First-principles data

formula  space group  case  method  result  expt.
Cu₂ThK₂S₄  C2/m, monoclinic  (100) plane strained biaxially by +1.5%  DFT (r2SCAN)  a 14.50 angstrom; b lattice parameter 4.073 angstrom; c 7.732 angstrom; mass density 4.407 g cm⁻³; average nearest-neighbor distance 2.590 angstrom; shortest bond length from K to its first coordination sphere 3.189 angstrom  Cu2ThK2S4 (C2/m): a = 14.522, b = 4.026, c = 7.566 Å (on the paper's own axes)
WVCN  P3m1, trigonal  uniaxially strained by +0.8% along [112̄0]  DFT (r2SCAN)  a 2.839 angstrom; c 5.483 angstrom; mass density 11.25 g cm⁻³; average nearest-neighbor distance 2.126 angstrom; shortest bond length from N to its first coordination sphere 2.131 angstrom; distance from nitrogen to the furthest atom in its first coordination sphere 2.158 angstrom  -
Pt₅W  P4/mmm, tetragonal  -  DFT (r2SCAN)  a 2.764 angstrom; c 12.03 angstrom; mass density 20.95 g cm⁻³; average nearest-neighbor distance 2.748 angstrom; mean bond length at the W site for 12-fold coordination 2.743 angstrom  -
HgNa₃F₆  R3, rhombohedral  at a pressure of 4 GPa  DFT (r2SCAN)  a 5.652 angstrom; c 14.31 angstrom; mass density 4.825 g cm⁻³; average nearest-neighbor distance 2.169 angstrom; shortest bond length from F to its first coordination sphere 2.153 angstrom; distance from fluorine to the furthest atom in its first coordination sphere 2.316 angstrom  -
RbAsS2  Cc  -  hybrid DFT (HSE06)  a 13.57 angstrom; b lattice parameter 6.701 angstrom; c 6.240 angstrom; mass density 2.778 g cm⁻³; average nearest-neighbor distance 2.463 angstrom; conventional-cell β 108.9 degrees  -
HgMgTe₂  P3m1, trigonal  at a pressure of 2 GPa  DFT (r2SCAN)  a 4.545 angstrom; c 7.399 angstrom; mass density 6.022 g cm⁻³; average nearest-neighbor distance 2.769 angstrom; shortest bond length from Hg to its first coordination sphere 2.805 angstrom; distance from mercury to the furthest atom in its first coordination sphere 2.810 angstrom  -
Pd₅ZrAs  P4/mmm, tetragonal  -  DFT (r2SCAN)  a 4.029 angstrom; c 7.053 angstrom; mass density 10.13 g cm⁻³; average nearest-neighbor distance 2.619 angstrom  -
Zn₂Mg₃O₅  I4/mmm, tetragonal  at a pressure of 12 GPa  DFT (r2SCAN)  a 2.933 angstrom; c 20.76 angstrom; mass density 5.277 g cm⁻³; average nearest-neighbor distance 2.056 angstrom; shortest bond length from O to its first coordination sphere 2.038 angstrom; distance from oxygen to the furthest atom in its first coordination sphere 2.118 angstrom  -
SnNi₂  P4/nmm, tetragonal  -  DFT (PBEsol)  a 3.696 angstrom; c 6.132 angstrom; mass density 9.361 g cm⁻³; average nearest-neighbor distance 2.496 angstrom  -
CaSrBa₂S₄  P2/m, monoclinic  -  hybrid DFT (HSE06)  a 7.512 angstrom; b lattice parameter 4.338 angstrom; c 7.540 angstrom; mass density 3.801 g cm⁻³; average nearest-neighbor distance 3.019 angstrom; conventional-cell β 109.4 degrees  -
Y₅P  C2/m, monoclinic  -  DFT (PBEsol)  a 6.392 angstrom; b lattice parameter 3.687 angstrom; c 15.06 angstrom; mass density 4.494 g cm⁻³; average nearest-neighbor distance 3.105 angstrom; mean bond length at the P site for 6-fold coordination 2.691 angstrom  -
ThCaLi₂Te₄  P2/m, monoclinic  -  DFT (r2SCAN)  a 7.507 angstrom; b lattice parameter 4.489 angstrom; c 7.675 angstrom; mass density 5.415 g cm⁻³; average nearest-neighbor distance 3.076 angstrom; conventional-cell β 109.3 degrees  -